DFT results

B1 In3 N2 P2 (space group P3m1), -2.4% (0001) biaxial strain by PET-OMAD-S (machine-learned potential) → volume per atom 16.2 A^3/atom
α-cristobalite silica (space group P4_12_12) by non-SCC DFTB (tight binding) → volume per atom 13.5 A^3/atom; vs measured: volume 14.36 Å³/atom (301 K, diffraction)
MgZn2HgSe4 (space group C2) by PET-OMAD-S (machine-learned potential) → volume per atom 24.7 A^3/atom
B4 Co1 Fe2 La2 Pt1 (space group C222) by HSE06 → volume per atom 14.0 A^3/atom